Simulation summary

AlCo4Ti5 [P4/mmm, No. 123], -1% biaxial strain in the (110) plane by DFT (PBEsol) -> a-axis lattice constant 2.875 Å, lattice constant c 15.96 Å, theoretical density 6.321 g cm⁻³, mean distance to the closest neighbouring atom 2.533 Å, shortest Al–neighbor distance in the first coordination shell 2.811 Å, maximum distance from Al to its first-shell neighbors 2.875 Å
C20H17N3O3 [P1, No. 1], at 1.5 GPa by rVV10 -> a-axis lattice constant 5.242 Å, b-axis length 8.795 Å, lattice constant c 9.137 Å, theoretical density 1.532 g cm⁻³, mean distance to the closest neighbouring atom 1.145 Å, shortest C–neighbor distance in the first coordination shell 1.086 Å [expt.: C20H17N3O3 (P1): a = 5.707, b = 8.886, c = 9.503 Å (single crystal, 293 K, single-crystal X-ray diffraction, on the paper's own axes)]
Ga2Sc3N5 [C2/m], +1% biaxial strain in the (010) plane by r2SCAN meta-GGA -> a-axis lattice constant 9.833 Å, b-axis length 4.429 Å, lattice constant c 6.905 Å, theoretical density 5.256 g cm⁻³, mean distance to the closest neighbouring atom 2.140 Å, shortest Sc–neighbor distance in the first coordination shell 2.186 Å
CuAu-type CuGaS2 by r2SCAN meta-GGA -> a-axis lattice constant 3.718 Å, lattice constant c 5.371 Å, theoretical density 4.414 g cm⁻³, mean distance to the closest neighbouring atom 2.288 Å [expt.: CuGaS2 (I-42d): density = 4.45 g/cm³ (single crystal)]
CaGeO3 wollastonite by r2SCAN meta-GGA -> a-axis lattice constant 7.320 Å, b-axis length 7.558 Å, lattice constant c 8.151 Å, theoretical density 3.664 g cm⁻³, mean distance to the closest neighbouring atom 1.854 Å, shortest Ge–neighbor distance in the first coordination shell 1.710 Å [expt.: a = 7.292 Å (crystal structure refinement, on the paper's own axes), density = 3.75 g/cm³ (wollastonite type)]
ZrVN2 [P3m1], +2% biaxial strain in the (0001) plane by r2SCAN meta-GGA -> a-axis lattice constant 3.192 Å, lattice constant c 14.48 Å, theoretical density 6.635 g cm⁻³, mean distance to the closest neighbouring atom 2.178 Å, shortest Zr–neighbor distance in the first coordination shell 2.228 Å, maximum distance from Zr to its first-shell neighbors 2.290 Å
Nb3S5Se3Sn [P3m1, No. 156] by r²SCAN+rVV10 -> a-axis lattice constant 3.514 Å, lattice constant c 24.12 Å, theoretical density 5.115 g cm⁻³, mean distance to the closest neighbouring atom 2.543 Å, shortest S–neighbor distance in the first coordination shell 2.491 Å, maximum distance from S to its first-shell neighbors 2.504 Å
CaRu2BGe2 [P4/mmm] by r2SCAN meta-GGA -> a-axis lattice constant 4.147 Å, lattice constant c 5.507 Å, theoretical density 6.982 g cm⁻³, mean distance to the closest neighbouring atom 2.326 Å
AlFeGaTa6 [P-6, No. 174], +1% uniaxial strain along [0001] by r2SCAN meta-GGA -> a-axis lattice constant 7.227 Å, lattice constant c 3.301 Å, theoretical density 13.77 g cm⁻³, mean distance to the closest neighbouring atom 2.615 Å, shortest Fe–neighbor distance in the first coordination shell 2.459 Å, maximum distance from Fe to its first-shell neighbors 2.459 Å
Ba2HO3V [Immm, No. 71], at 6 GPa by HSE06 hybrid DFT -> a-axis lattice constant 3.792 Å, b-axis length 3.956 Å, lattice constant c 13.13 Å, theoretical density 6.314 g cm⁻³, mean distance to the closest neighbouring atom 2.149 Å, shortest V–neighbor distance in the first coordination shell 1.896 Å
CaHfNa2Te4 [P2/m, No. 10], -1% biaxial strain in the (010) plane by HSE06 hybrid DFT -> a-axis lattice constant 7.536 Å, b-axis length 4.327 Å, lattice constant c 7.781 Å, theoretical density 5.327 g cm⁻³, mean distance to the closest neighbouring atom 3.008 Å, shortest Hf–neighbor distance in the first coordination shell 2.881 Å
Au2SrZn2 [P4/nmm, No. 129] by r2SCAN meta-GGA -> a-axis lattice constant 4.527 Å, lattice constant c 10.37 Å, theoretical density 9.568 g cm⁻³, mean distance to the closest neighbouring atom 2.753 Å